Simulation summary

We ran PET-OMat-S (machine-learned potential) on CaSc₂NbO₆ (R32, No. 155) and found that its volume is 12.8 Å³ per atom.

When In₃GaN₄ (Pm, No. 6) is calculated with DFT-r2SCAN, the volume is 14.5 Å³ per atom.

When Ba3ZrTi2O9 (Pmm2) is calculated with DFT-PBE, the volume is 14.0 Å³ per atom.

We ran Stillinger-Weber (force field) on 8H-ZnS (P6₃mc, No. 186) (+4.5% strain applied along the [0001] axis) and found that its volume is 20.1 Å³ per atom. Experimentally, unstrained ZnS (8-layer polytype, P63mc) has a volume of 19.71 Å³/atom (diffraction).

We ran DFT-PBEsol on RbAgI₂ (P3̄m1, No. 164) (at 2 gigapascals) and found that its volume is 33.0 Å³ per atom.

We ran non-SCC DFTB (tight binding) on beta-tridymite SiO₂ (P6₃/mmc, No. 194) (+1.2% strain applied along the [112̄0] axis) and found that its volume is 16.3 Å³ per atom. As measured, unstrained SiO2 (P63/mmc) has a volume of 15.23 Å³/atom (diffraction).

When Ge (at 1.5 gigapascals) is calculated with r2SCAN+rVV10, the volume is 22.3 Å³ per atom. Experimentally, Ge (Fd-3m) at ambient pressure has a volume of 22.63 Å³/atom (298 K, diffraction).

We ran DFT-PBEsol on HfTi2ZrO8 (Pmmm) and found that its volume is 11.5 Å³ per atom.

We ran rev-vdW-DF2 on Lu₄Ti₃O₁₂ (R3̄, No. 148) (at 16 gigapascals) and found that its volume is 10.2 Å³ per atom.

We ran DFT-PBE on Mg₂Zn₃O₅ (I4̄m2, No. 119) (at 12 gigapascals) and found that its volume is 11.3 Å³ per atom.

We ran PET-MAD-S 1.6 (machine-learned potential) on VTaC₂ (P6̄, No. 174) (at 10 gigapascals) and found that its volume is 10.5 Å³ per atom.

When NaYBi₆ (P4/mmm, No. 123) is calculated with DFT-PBEsol, the volume is 29.0 Å³ per atom.

We ran DFT-PBEsol on Ta₂Nb₃VN₆ (P3m1, No. 156) (+2% strain applied along the [11̄00] axis) and found that its volume is 10.4 Å³ per atom.

When β1-Ni₃Si (+2% equibiaxial strain in (001)) is calculated with GFN1-xTB (tight binding), the volume is 12.9 Å³ per atom.

When LaBiIn₂O₆ (P3̄m1, No. 164) (-2.4% equibiaxial strain in (0001)) is calculated with DFT-PBEsol, the volume is 15.0 Å³ per atom.

We ran DFT-r2SCAN on Si₃Ge₅ (Pmm2, No. 25) (+1.5% equibiaxial strain in (100)) and found that its volume is 22.2 Å³ per atom.

When Ce2Al2GeSi (Imm2) (-2% uniaxial strain along [001]) is calculated with MACE-MPA-0 (machine-learned potential), the volume is 21.6 Å³ per atom.

When Janus SnSSe (P3m1) is calculated with optB88-vdW, the volume is 25.5 Å³ per atom.

When Sr2AsF (P4/mmm) (-2% biaxial strain in the (001) plane) is calculated with SevenNet-l3i5 (machine-learned potential), the volume is 25.7 Å³ per atom.

When thiospinel CuCo₂S₄ (+0.8% equibiaxial strain in (001)) is calculated with PET-OMat-S (machine-learned potential), the volume is 15.3 Å³ per atom. Experimentally, unstrained CuCo2S4 (Fd-3m) has a volume of 15.14 Å³/atom (diffraction).

We ran r2SCAN+D3(BJ) on tetradymite-type Sb₂SeTe₂ and found that its volume is 30.8 Å³ per atom. In experiments on it, the volume is 30.32 Å³/atom (302 K, diffraction).

We ran PET-MAD-S 1.6 (machine-learned potential) on epsilon-Ti₂N and found that its volume is 12.3 Å³ per atom. As measured, it has a volume of 12.37 Å³/atom (diffraction).

We ran PET-OMat-S (machine-learned potential) on Mn6PtNi5 (P2/m) (-2.4% biaxial strain in the (010) plane) and found that its volume is 12.8 Å³ per atom.

When ZrHf₂C₂Si (P3m1, No. 156) (-3.6% equibiaxial strain in (0001)) is calculated with DFT-PBEsol, the volume is 13.8 Å³ per atom.

We ran DFT-r2SCAN on PtNiAl₃ (P3m1, No. 156) (at 4 gigapascals) and found that its volume is 14.4 Å³ per atom.

We ran PET-OMat-S (machine-learned potential) on TiMoAl₂ (P4/mmm, No. 123) and found that its volume is 15.8 Å³ per atom.

When BiSb₇ (R3m, No. 160) is calculated with DFT (LDA), the volume is 30.6 Å³ per atom.

When Mg₂C₂O₃S₃ (C2, No. 5) is calculated with DFT-PBE, the volume is 18.6 Å³ per atom.

We ran PET-OMat-S (machine-learned potential) on Mo₂W₃N₅ (P6̄m2, No. 187) and found that its volume is 10.3 Å³ per atom.

When Sn₄SSe₃ (Pm, No. 6) is calculated with r2SCAN+rVV10 (remark: doubtful: the k-mesh, or the interpolation on it, may be too coarse), the volume is 26.3 Å³ per atom.

When anti-Ruddlesden-Popper Ca₄Sb₂O (I4/mmm, No. 139) is calculated with PBEsol+D4+SOC, the volume is 24.4 Å³ per atom. When it is measured, the volume is 25.53 Å³/atom (diffraction).

When GdO (R3m) is calculated with MACE-MPA-0 (machine-learned potential), the volume is 19.3 Å³ per atom.